Computed values

We ran r2SCAN on CaOs2O6 in R32 and found that its magnetic moment per atom is 0.00 Bohr magnetons per atom.

In the lab, La2MoO6 (I-42m) shows a volume of 14.85 Å³/atom (diffraction). We ran r2SCAN on La2MoO6 in P-3 and found that its average volume per atom is 12.6 Å^3/atom.

We ran r2SCAN on MnHg7O2 in C2/m and found that its average volume per atom is 20.5 Å^3/atom.

When UO2(OH)2 (Pbca) is measured, the volume is 12.59 Å³/atom (diffraction). When UO2(OH)2 (uranyl dihydroxide) in Aea2 is calculated with r2SCAN+rVV10, the average volume per atom is 12.0 Å^3/atom.

We ran r2SCAN on KBaRuO4 in Cmcm and found that its magnetic moment per atom is 0.00 Bohr magnetons per atom.

When KMn2Be2As3 in P4mm is calculated with r2SCAN, the magnetic moment per atom is 0.00 Bohr magnetons per atom.

When the (110) surface of B2 ScCd in Pm-3m is calculated with r2SCAN, the vacuum work function is 3.96 eV.

We ran HSE06 on CuNiTe2O8 in P21/c and found that its magnetic moment per atom is 0.00 Bohr magnetons per atom.